Computed values

Task: estimate the r2SCAN+rVV10 result for the calcium ruthenium silicide CaRuSi (P4/nmm).
Answer: magnetic moment per atom 0.00 Bohr magnetons per atom

Q: What does r²SCAN give for intermetallic YCdTlPb (Pmmm)?
A: The magnetic moment per atom is 0.00 Bohr magnetons per atom.

Q: What does r²SCAN give for intermetallic LuPd3 (Pm-3m)?
A: The formation energy per atom is -0.92 eV atom⁻¹.

Q: What does the Wannier-Mott model (on r2SCAN's masses and permittivity) give for SrBi3O4Br3 (I4mm)?
A: The Wannier-Mott exciton radius is 9.0 Å and the Wannier-Mott exciton binding energy is 0.141 eV.

Task: estimate the DD-r2SCANH with spin-orbit coupling result for the sodium lithium barium fluoride NaLiBa2F6 (Fm-3m).
Answer: DD-r2SCANH minimum direct gap minus fundamental gap 0.00 eV

Task: estimate the r2SCAN+rVV10 result for the cesium gallium oxide CsGaO2 (I-42d).
Answer: atomic volume 17.5 A^3/atom

Task: estimate the r2SCAN, for the best-conducting or the mean polarisation result for CaPt2Ga7 (I4/mmm).
Answer: lowest plasmon energy (best-conducting or mean polarization) 14.55 eV

Q: What does an independent-particle absorption spectrum (r2SCAN+rVV10, shifted to HSE06's gap) give for Rb2TeI2Cl4 (P-1) (gap: HSE06, wavelength: 589, thickness: 500)?
A: The computed optical absorption edge minus bandgap is 0.39 eV, the spread of the absorption onset energy E_onset between polarisations is 0.02 eV, the absorption coefficient at 589 nm is 0.00 per μm, the theoretical maximum solar cell efficiency for a film 500 nm thick is 5.1 %, the index of refraction n for 589 nm light is 2.44 and the birefringence at 589 nm is 0.842.

Q: What does r2SCAN+rVV10 give for Cs3SbO4 (Pnma)?
A: The density is 4.89 g/cm³, the energy relative to the most stable decomposition products is -164 meV atom⁻¹ and the energy of cohesion is 3.83 eV atom⁻¹.

Q: What does r²SCAN give for cubic LaOF (F-43m)?
A: The formation energy per atom is -4.11 eV atom⁻¹.
In experiments on LaOF (R-3m), the formation enthalpy is -1211 kJ/mol (powder, 298 K, oxide melt drop solution calorimetry).

Q: What does r2SCAN+D4 give for TeCl (R-3m) (remark: without LO-TO splitting)?
A: The highest optical phonon frequency at Γ is 240 1/cm.

Task: estimate the r2SCAN, averaged at 300 K result for alpha-RuP4.
Answer: direction-averaged hole mass 0.59 m_0